compound; symmetry; system; functional; result; expt.
triclinic C₁₆H₂₄Cl₂N₂O₄; P1̄; -1% equibiaxial strain in (001); HSE06+D3; volume 8.6 Å³ per atom; unstrained C16H24Cl2N2O4 (P-1): volume = 8.71 Å³/atom (100 K, diffraction)
tetragonal LaYTi₂O₆; P4/mmm; -; MACE-MPA-0 (machine-learned potential); volume 12.1 Å³ per atom; -
orthorhombic InGaAl₂Sb₄; P222; applied [010]–[100] shear of +1.12%; PBEsol; "density of states within about 0.2 eV of the Fermi level 0.384 states/eV per atom; energy relative to the unstrained cell 0.298 meV/atom; shear stress 0.326 GPa"; -
HfO2; -; sheet; PBEsol; "hole mass (harmonic mean over directions) 1.611 m_e; mean in-plane Young's modulus of the sheet 165.2 N/m"; -
rhombohedral NiCo₃Ge₃Si; R3; -0.8% equibiaxial strain in (101̄0); r2SCAN; "density of states within about 0.2 eV of the Fermi level 0.407 states/eV per atom; energy relative to the unstrained cell 1.577 meV/atom; mean in-plane stress, positive in tension -2.755 GPa"; -
NbMo2Mn6Si3; C2/m; -; HISS; density of states within about 0.4 eV of the Fermi level 0.561 states/eV per atom; -
trigonal PbZnS₂O₈; P3̄; -; r2SCAN; mean electron effective mass 0.82 electron masses; -
Ti7Ni6; R-3m; -; optPBE-vdW; volume 13.8 Å³ per atom; -